Computed values

Calculations on the In4PdSr(100) surface (space group P21/m) (t_film = 4.4 Å) with PET-OMAD-S (machine-learned potential) yield a γ_surf of 0.78 J m⁻².
With PBEsol, we obtain for Rh substituting for In (Rh_{In}) in antiperovskite InTi3N (1 of 8 replaced) (remark: doubtful: the moment doesn't fit the electron count, so bands are partly filled on this k-mesh) a net magnetic moment of the simulation cell (spin only) of 1.746 μB and a largest atomic spin magnetic moment of 0.066 μB.
With r²SCAN, we obtain for ilmenite-type SnMgO3 (space group R-3) an elastic tensor component C44 of 78.35 GPa, a Voigt-Reuss-Hill Poisson ratio ν_VRH of 0.275, a polycrystalline longitudinal elastic wave velocity v_l of 7.016 km s⁻¹, a S-wave velocity of the polycrystalline material of 3.908 km s⁻¹ and a θ_D^el of 577.7 K.
Calculations on TaTe2 (space group P-6m2) with r²SCAN+D3(BJ) yield an average volume per atom of 27.0 A^3/atom. Experiment gives TaTe2 (C2/m) a volume of 26.32 Å³/atom (diffraction).
Calculations on a sheet of Pd2GeO6 (space group C2/m) (2 ML) with HSE06+D3(BJ) yield an effective mass of electrons of 1.05 m_e.
Calculations on Zr substituting for Ti (Zr_{Ti}) in Nb2TiC2 (space group C2/c) (1 of 6 replaced) with r²SCAN yield a ΔE_sub of 0.26 eV.
Calculations on Co2PdNi3 (space group C2/m) with PBEsol yield a frequency of the lowest Γ-point optical mode (negative values denote imaginary frequencies) of 124.6 1/cm.
With r²SCAN, we obtain for Sn substituting for Ge (Sn_{Ge}) (6-fold site) in BaGe7P12 (space group R-3) (1 of 14 replaced) a ΔE_sub of -0.35 eV.
With r²SCAN, we obtain for the Ni4CoSi10(101) surface (space group I4/m) (t_film = 9.1 Å) a γ_surf of 1.68 J m⁻².
Calculations on the Al4NiRh5(110) surface (space group P4/mmm) (t_film = 6.3 Å) with PBEsol yield a net spin moment of 0.17 μB per atom.
With HSE06, we obtain for a neutral Hf-on-Cu antisite defect (Hf_{Cu}) in Zn3CuHf4 (space group P4/mmm) (periodic cell with 32 atoms) a N(E) within ~0.4 eV of E_F of 0.575 states/eV per atom.
With PET-OMAD-S (machine-learned potential), we obtain for a neutral W vacancy (V_{W}) in MoW2ZrS8 (space group Cm) (vs. pure elements, 24 atoms/cell) (remark: doubtful: it includes the strain energy of another functional's geometry) a formation energy E_f of 6.28 eV.
With SevenNet-0 (machine-learned potential), we obtain for Al5P2AsSb2 (space group Imm2) a θ_D^el of 312.9 K.
Calculations on W substituting for Mo in TiMoN2 (space group P63/mmc) (1 in 8) with r²SCAN yield a N(E) within ~0.4 eV of E_F of 0.407 states/eV per atom.
With r²SCAN, we obtain for BaPt4Al4 (space group I4/m) an E_f of -1.03 eV atom⁻¹.
With r²SCAN, we obtain for MgCdHg8S8Se2 (space group C2) an E_mix (ref. MgHg4S4Se and CdHg4S4Se, both Imm2) of 0.432 meV atom⁻¹.
Calculations on Ag substituting for Rh (Ag_{Rh}) in Al5Rh (space group I4/mcm) (with 12.5% silver) with HSE06 yield a N(E) within ~0.4 eV of E_F of 0.234 states/eV per atom.
Calculations on S substituting for Sb (S_{Sb}) in ordered Sc2As0.5Sb0.5Bi (space group P2/m) (1 of 4 replaced) with HSE06 (remark: doubtful: it includes the strain energy of another functional's geometry) yield a ΔE_sub of -1.57 eV.
Calculations on Rb substituting for Ba (Rb_{Ba}) in NiBa2SbO6 (space group I4/mmm) (1 of 6 replaced) with optB88-vdW (remark: doubtful: the average over energy may be far from the value at the Fermi level itself, and can even change the other way) yield a N(E) within ~0.4 eV of E_F of 0.593 states/eV per atom.
Calculations on the Pd4Pt(110) surface (space group I4/m) (t_film = 8.7 Å) with HSE06 yield a work function Φ of 4.97 eV.
Calculations on InBiO3 (space group Pnma) with HSE06 yield an E_f of -1.37 eV atom⁻¹.
With HSEsol, we obtain for Cd substituting for Bi (Cd_{Bi}) in Bi2Sn6Pd (space group P31m) (1 of 6 replaced) a N(E) within ~0.4 eV of E_F of 0.374 states/eV per atom.
Calculations on the ZnLa2Ca(001) surface (space group Immm) (t_film = 6.1 Å) with PBEsol yield a work function Φ of 2.71 eV.
Calculations on the PtRuP(110) surface (space group F-43m) (t_film = 15.7 Å) with r²SCAN yield an average distance from each atom to its closest neighbor of 2.370 Å, a z_max − z_min of the slab's atomic positions of 13.77 Å and a shortest interatomic distance of 2.281 Å.